DFT results

compound; symmetry; case; functional; remark; result; observed
BaAuIn2Si; I4mm; (100) surface, 9.2 Å slab; mBEEF; -; workfunction 3.71 eV; -
Ba4MgZnBi4; I222; -; PET-OMat-S (machine-learned potential); -; "transverse wave speed cT in a polycrystalline solid 1.486 km/s; Debye temperature from elastic wave velocities 144.4 K"; -
Ca2YAgSe4; P2/m; neutral Ag vacancy, 32-site supercell; AM05; -; "calculated widest gap in the density of states around EF 0.677 eV; calculated energy separation between the highest filled and lowest empty states 0.000 eV"; -
ScSbTe; Pnma; (010) surface, 8.1 Å slab; DFT (r2SCAN); -; workfunction 4.72 eV; -
stephanite (Ag5SbS4); -; substitutional P impurity at the Sb site, substituted fraction x = 1/4; hybrid DFT (HSE06); -; "calculated widest gap in the density of states around EF 1.608 eV; calculated energy separation between the highest filled and lowest empty states 1.608 eV"; undoped Ag5SbS4 (stephanite, Cmc21): band gap 1.62 eV (powder, diffuse reflectance spectroscopy)
purple gold (AuAl2); -; (311) surface, 9.1 Å slab; hybrid DFT (HSE06); doubtful: it includes the strain energy of another functional's geometry; surface formation energy 1.63 J m⁻²; -
KMgSbCl6; P312; -; r²SCAN+D3(BJ); -; effective mass of electrons 1.37 mₑ; -
SrPt2InSb; P21/m; (010) surface, 9.0 Å slab; TM; -; workfunction 3.81 eV; -
antifluorite Li2O; -; substitutional Se impurity at the Li site, substituted fraction x = 1/16; r²SCAN+rVV10; -; "cell spin magnetic moment 1 μ_B; largest single-site spin moment (m_max) 0.257 μ_B"; -
Hf10VSnSb4; C2; Bi substituting for Sb, 1 in 8; DFT (PBEsol); -; DOS within ~0.4 eV of EF 0.805 states/eV per atom; -
Cu3NiO4; Fmmm; -; DFT (r2SCAN); -; ΔHf -0.84 eV atom⁻¹; -
TiAl3-type TaPd3; -; substitutional Sn impurity at the Ta site, 20% Sn-doped; SCAN+rVV10; -; DOS within ~0.4 eV of EF 0.384 states/eV per atom; -
Fe2Co; P-6m2; Cu substituting for Co, 1 in 18; r²SCAN+rVV10; -; "DOS within ~0.4 eV of EF 0.995 states/eV per atom; spin polarization near the Fermi level -72.65 %; cell spin magnetic moment 127.9 μ_B; largest single-site spin moment (m_max) 2.807 μ_B"; -
CaCuF5; C2/c; -; PBEsol+DMFT; not the ground state; "maximum PM-phase persistent d-shell moment 1.801 μ_B; maximum equal-time d-shell moment 1.848 μ_B"; -
Ba2AuN; R-3m; (11-20) surface, 18.0 Å slab; hybrid DFT (HSE06); -; "mean nearest-neighbour distance 2.817 Å; distance between the top and bottom atomic planes of the slab 17.12 Å; shortest interatomic distance 2.489 Å"; -
La2ZnTiO6; P21/c; (010) surface, 5.6 Å slab; DFT (r2SCAN); -; ionization potential (IP) 5.42 eV; -
Mg5Zn2In; Fmmm; substitutional Sn impurity at the In site, substituted fraction x = 1/4; DFT (PBEsol); -; substitutional energy -0.18 eV; -
CdPb5S6; C2/m; -; hybrid DFT (HSE06); -; "mean Pb–neighbor distance (6 nearest neighbors) 2.980 Å; mean Cd–neighbor distance (6 nearest neighbors) 2.799 Å"; -
Cd3STe2; P3m1; (11-20) surface, 4.4 Å slab; WC; doubtful: it includes the strain energy of another functional's geometry; surface formation energy 0.26 J m⁻²; -
Y2Ni4CuP3; P-4m2; neutral Y vacancy, 40-site supercell; DFT (r2SCAN); -; DOS within ~0.4 eV of EF 0.517 states/eV per atom; -
L12 TiAl3; Pm-3m; In substituting for Ti, 1 in 8; hybrid DFT (HSE06); doubtful: it includes the strain energy of another functional's geometry; substitutional energy 3.18 eV; -
V15Ru; Pm-3m; substitutional Cr impurity at the vanadium site (site 4 of 4), substituted fraction x = 1/30; OFR2; doubtful: it includes the strain energy of another functional's geometry; substitutional energy 0.00 eV; -
Hf10Ge7; P-31m; neutral Hf vacancy (site 2 of 3), 34-site supercell; r²SCAN+rVV10; -; DOS within ~0.4 eV of EF 0.538 states/eV per atom; -
AuSn2Sb; R-3m; (10-10) surface, 6.1 Å slab; hybrid DFT (HSE06); -; calculated bandgap energy 0.00 eV; -
ordered Si0.5Ge0.25Sn0.25; P1; substitutional Sb impurity at the Sn site (next to 4 Si), substituted fraction x = 1/8; hybrid DFT (HSE06); -; "calculated widest gap in the density of states around EF 0.296 eV; calculated energy separation between the highest filled and lowest empty states 0.000 eV"; -
Ta2Pd; Fmmm; (110) surface, 13.8 Å slab; hybrid DFT (HSE06); -; DOS within ~0.2 eV of EF 0.603 states/eV per atom; -
CaIr2Sn2; Cmme; substitutional Zr impurity at the Ca site, substituted fraction x = 1/6; hybrid DFT (HSE06); -; DOS within ~0.4 eV of EF 0.330 states/eV per atom; -
Ag9Cu; P4/mmm; (110) surface, 8.1 Å film; MS0; -; DOS within ~0.2 eV of EF 0.287 states/eV per atom; -
Sc7Cl12; R-3; substitutional Y impurity at the Sc site (6-fold site), substituted fraction x = 1/14; mBEEF; -; DOS within ~0.4 eV of EF 0.690 states/eV per atom; -
LiH2N; C2/c; 2D form, thickness of 2 layers; evGW0@r²SCAN; doubtful; calculated bandgap energy 6.32 eV; -
Rh5Zn; -; film with its surfaces parallel to the (101) planes, thickness ≈ 10 Å, indexed as {331} in the underlying cubic cell; HSE12s; -; workfunction 4.59 eV; -
NbSe2IBr; P-1; substitutional S impurity at the I site, substituted fraction x = 1/6; DFT (PBEsol); doubtful: it includes the strain energy of another functional's geometry; substitutional energy 0.87 eV; -